Simulation summary

KZnScTe3 in Cmcm; r2SCAN+rVV10; D_calc: 4.85 g/cc; E_compound − E_competing phases: 7 meV/atom; cohesive energy per atom: 3.55 eV per atom
In2Se3 in Cc, temperature: 600, bands: hse06, carriers: holes, doping: 19; AMSET without the carriers' screening of phonons (r2SCAN's bands fitted to HSE06's, with spin-orbit coupling); p-type Seebeck coefficient S (10¹⁹ cm⁻³, 600 K, AMSET): 389 μV K⁻¹; (S²σ)_max for hole doping (AMSET, T = 600 K): 3.3 μW/(cm K²); peak thermoelectric power factor (PF) for holes along the most favorable axis calculated with AMSET at 600 K: 6.9 μW/(cm K²); AMSET p-type PF_best/PF_worst at 600 K and the optimal doping for the best axis: 6.4; peak p-type ZT at 600 K with an assumed lattice thermal conductivity: 0.18
Bi2OSe2 in C2/m; r2SCAN+rVV10; r2SCAN Boltzmann-transport lattice thermal conductivity κl along the best-conducting direction at 300 K: 4.08 W/(m·K)
Sc3Se2S2 in C2/m; r2SCAN+rVV10; D_calc: 3.95 g/cc; E_compound − E_competing phases: 15 meV/atom; cohesive energy per atom: 5.56 eV per atom; electronic density of states at the Fermi level N(EF): 0.34 per eV per atom
ZrSiO4 in I41/amd; r2SCAN; maximum over directions of the r2SCAN lattice thermal conductivity (LTC) at 300 K: 24.16 W/(m·K)
sulvanite-type Cu3VTe4 in P-43m; AMSET without the carriers' screening of phonons (r2SCAN's bands fitted to HSE06's, with spin-orbit coupling); electron mobility at n = 10¹⁹ cm⁻³ and 900 K (AMSET): 12 cm2/V·s
K3Ta2O7 in I4/mmm; G0W0@r2SCAN; quasiparticle band narrowing at the Fermi energy (G₀W₀ on top of r²SCAN): -6 %; occupied quasiparticle bandwidth from one-shot GW on r2SCAN: 6.05 eV; G0W0 quasiparticle weight at the Fermi level (r2SCAN starting point): 0.451
Mg2HgZn2Se5 in C2, temperature: 300; r2SCAN; lattice thermal conductivity along the c axis at 300 K (BTE, r2SCAN): 2.52 W/(m·K)
α-PbO2-type GeO2 in Pbcn; r2SCANh; static dielectric constant: 12.5 [experiment: GeO2 (P42/mnm): static permittivity 14.5 (single crystal, in the basal plane, infrared reflectance)]
ScIn3S6 in I41/amd; HSE06; computed electronic band gap: 1.81 eV
NiTeO3 in Pnma; r2SCAN+U; incompressibility: 114 GPa
Al2GeTe in I-42d; HSEsol; computed electronic band gap: 1.53 eV
anhydrite (CaSO4) in Cmcm; r2SCAN; electronic contribution to the dielectric constant from r2SCAN: 2.61 [experiment: electronic permittivity 2.5 (anhydrite, polycrystal, optical frequencies)]
NaScSnO4 in Pmc21; HSE06; formation enthalpy: -2.44 eV per atom
Sr2CdSbP(001) slab in Cmc21; r2SCAN+rVV10 (remark: may be polar); specific surface energy: 0.84 J m⁻²
Mn3O4 in I41/amd; r2SCAN; computed electronic band gap: 1.17 eV
Bi6WO12 in R-3; HSE06; computed lowest direct bandgap: 3.61 eV; computed Eg^SOC: 2.76 eV
Tb3Ni4Si4(107) slab in Immm, no spin; r2SCAN; specific surface energy: 1.52 J m⁻²
Ba3OTe2 in P4/nmm; r2SCAN; volume per atom: 39.5 Å^3/atom
Nd2N in R-3m; vdW-DF-cx (remark: 4f levels left out); computed electronic band gap: 0.00 eV
Tl2SeBr4Cl2 in I4/mmm, (301) surface; r2SCAN (remark: perhaps lowered by a distortion); specific surface energy: 0.09 J m⁻²
chalcopyrite CdSiAs2 in I-42d; G0W0@r2SCAN, before the exciton; computed fundamental gap from G0W0 without electron–hole interaction: 1.49 eV
AlSiCN in P3m1; optB86b-vdW; volume per atom: 10.5 Å^3/atom
NaGaTe2 in I-42d; r2SCAN; volume per atom: 33.9 Å^3/atom
La3SbSe2 in Immm; r2SCAN; volume per atom: 30.8 Å^3/atom
Ag2GaAlS4 in I-4; PBEsol, with HSE06's band energies; acoustic phonon contribution to electron resistivity (to the nearest 5%): 5 %; electron momentum scattering time: 47 fs; electron mobility along the highest-mobility axis (full matrix elements): 370 cm2/V·s; thermopower magnitude at an electron density of 10¹⁸ cm⁻³ from the same model: 260 μV K⁻¹; n-type density-of-states effective mass from HSE06 bands: 0.22 m_0; electron mobility perpendicular to the c axis in a tetragonal, trigonal or hexagonal crystal: 360 cm2/V·s
TaPt6Zn in P4/mmm; r2SCAN; D_calc: 19.37 g/cc; E_compound − E_competing phases: -39 meV/atom; cohesive energy per atom: 6.05 eV per atom; electronic density of states at the Fermi level N(EF): 0.49 per eV per atom
Th4AlGe in I422; r2SCAN+rVV10, for the best-conducting or the mean polarisation; lowest plasmon energy ħω_p (highest-conductivity or averaged polarization): 13.88 eV
Y6IrO12 in R-3; Boltzmann equation in r2SCAN; off-diagonal share of the lattice thermal conductivity at 300 K from r2SCAN Boltzmann transport: 8.21 %; average relative linewidth ⟨Γ/ω⟩ at 300 K from the r2SCAN phonon Boltzmann equation: 2.05 %
HgTl5Te2(010) slab in Pbam; r2SCAN; WF: 3.47 eV
SrCa3O4 in Pm-3m; Boltzmann equation in r2SCAN; off-diagonal share of the lattice thermal conductivity at 300 K from r2SCAN Boltzmann transport: 3.00 %; anisotropy factor κ_lat(max)/κ_lat(min) at T = 300 K from the BTE with the r2SCAN meta-GGA: 1.00; lowest directional κL at 300 K (r2SCAN, phonon BTE): 11.02 W/(m·K); average relative linewidth ⟨Γ/ω⟩ at 300 K from the r2SCAN phonon Boltzmann equation: 2.90 %; average κL at 300 K (BTE, r2SCAN): 11.02 W/(m·K); isotropically averaged lattice contribution to the thermal conductivity for a crystallite size of 20 nm at 300 K (DFT, r2SCAN): 3.8 W/(m·K)
MgSnAsP in Cc; r2SCANh, of the electrons alone, at long wavelengths; optical birefringence: 0.106; index of refraction (n): 2.889